{"compound": "triclinic GaAl5As4Sb2", "space_group": "P1, No. 1", "system": "-1% biaxial strain in the (100) plane", "method": "DFT-PBE", "lattice constant a [Å]": 7.236, "lattice constant b [Å]": 7.152, "lattice constant c [Å]": 7.152, "density [g/cm³]": 4.092, "mean distance to the nearest neighbour [Å]": 2.508, "shortest distance from As to its first shell of neighbours [Å]": 2.479}
{"compound": "trigonal TiHf2CN2", "space_group": "P3m1, No. 156", "system": "+0.5% biaxial strain in the (11-20) plane", "method": "DFT-PBE", "lattice constant a [Å]": 3.200, "lattice constant c [Å]": 7.760, "density [g/cm³]": 10.78, "mean distance to the nearest neighbour [Å]": 2.219, "shortest distance from N to its first shell of neighbours [Å]": 2.215, "longest distance from N to its first shell of neighbours [Å]": 2.341}
{"compound": "MoO3-II", "space_group": "P21/m", "method": "rVV10", "lattice constant a [Å]": 3.944, "lattice constant b [Å]": 3.715, "lattice constant c [Å]": 7.243, "density [g/cm³]": 4.630, "mean distance to the nearest neighbour [Å]": 1.778, "β of the conventional cell [°]": 103.4, "lab value": "a = 3.954, b = 3.687, c = 7.095 Å (on the paper's own axes); MoO3 (orthorhombic, Pnma): density 4.692 g/cm³"}
{"compound": "orthorhombic barium titanate", "space_group": "Amm2, No. 38", "system": "+2% biaxial strain in the (100) plane", "method": "DFT-PBEsol", "lattice constant a [Å]": 3.909, "lattice constant b [Å]": 5.798, "lattice constant c [Å]": 5.821, "density [g/cm³]": 5.871, "mean distance to the nearest neighbour [Å]": 2.056, "shortest distance from O to its first shell of neighbours [Å]": 1.848, "lab value": "BaTiO3 (Amm2): a = 3.99, b = 5.669, c = 5.682 Å (diffraction, on the paper's own axes); unstrained BaTiO3 (phase not stated): density 6.017 g/cm³ (annealed commercial powder, X-ray diffraction)"}
{"compound": "monoclinic titanium orthosilicate", "space_group": "P2, No. 3", "system": "+3% uniaxial strain along [001]", "method": "DFT-PBEsol", "lattice constant a [Å]": 5.801, "lattice constant b [Å]": 5.309, "lattice constant c [Å]": 9.509, "density [g/cm³]": 2.381, "mean distance to the nearest neighbour [Å]": 1.675, "shortest distance from O to its first shell of neighbours [Å]": 1.624}
{"compound": "rhombohedral ordered Ga0.5Al0.5N", "space_group": "R3m, No. 160", "method": "DFT-PBEsol", "lattice constant a [Å]": 3.139, "lattice constant c [Å]": 15.37, "density [g/cm³]": 4.738, "mean distance to the nearest neighbour [Å]": 1.905, "shortest distance from N to its first shell of neighbours [Å]": 1.888, "longest distance from N to its first shell of neighbours [Å]": 1.957}
{"compound": "Sr2RuSnO6", "space_group": "I4/m", "method": "DFT-PBEsol", "lattice constant a [Å]": 5.581, "lattice constant c [Å]": 8.111, "density [g/cm³]": 6.454, "mean distance to the nearest neighbour [Å]": 2.105}
{"compound": "MgNd4Co", "space_group": "F-43m", "method": "DFT-PBE", "lattice constant a [Å]": 13.98}